First-principles data

According to r2SCAN+rVV10, rhombohedral La8Ge3AsTe4 in No. 166 has a wavelength at the reflectance minimum of 630 nm and a reflectance at the dip of 30 %.

According to r²SCAN, monoclinic RhPd5Pt4 in No. 12 has an on-site magnetic moment m_Rh of 1.21 Bohr magnetons.

At the r²SCAN level, tetragonal Ba2ThF8 in No. 139 shows a conduction-band effective mass of 0.76 m₀.

At the r2SCAN+rVV10 level, rhombohedral Rb4Bi3UTe8 in No. 166 shows a magnitude of m_s(U) with SOC of 2.52 Bohr magnetons.

According to r²SCAN, monoclinic WAl4 in No. 8 has a mean Bader effective charge Q_B of W of -4.46 e and a mean Bader effective charge Q_B of Al of 1.11 e.

According to r²SCAN, cubic sodium tantalum oxide has a modulus of rigidity (G) of 122 GPa, a Young's modulus of 307 GPa, a Poisson ratio of 0.26, a ρ_calc of 6.82 g/cm^3, a modulus of hydrostatic compression of 213 GPa and a universal anisotropy index A^U of 0.94. When NaTaO3 (perovskite type, Pnma) is measured, the density is 7.119 g/cm³ (X-ray cell volume).

According to r²SCAN, TlH3F4 in R-3c has a conduction-band effective mass of 0.73 m₀.

According to r²SCAN, orthorhombic CaCo2Ga5 in No. 71 has an E_f of -0.27 eV atom⁻¹.

According to r²SCAN, orthorhombic Nb5Ir in No. 65 has a per-atom electron population of the occupied Nb(4d) states of 4.2, an occupied Nb 4d band center relative to the Fermi level of -2.14 eV, a per-atom electron population of the occupied Ir(5d) states of 7.7 and an occupied Ir 5d band center relative to the Fermi level of -3.74 eV.

At the r²SCAN level, Sr3Pd4Sn4 in C2/m shows a per-atom electron population of the occupied Pd(4d) states of 9.5, an occupied Pd 4d band center relative to the Fermi level of -3.01 eV, a per-atom electron population of the occupied Sn(5s) states of 1.5, an occupied Sn 5s band center relative to the Fermi level of -7.44 eV, a per-atom electron population of the occupied Sn(5p) states of 3.1 and an occupied Sn 5p band center relative to the Fermi level of -2.33 eV.

At the r²SCAN level, Ca2ZrSi4O12 in P21/m shows a modulus of hydrostatic compression of 91.2 GPa.

According to r²SCAN, hexagonal SrPd2 in No. 194 has an average volume per atom of 20.3 Å3/atom. When SrPd2 (Fd-3m) is measured, the volume is 19.97 Å³/atom (diffraction).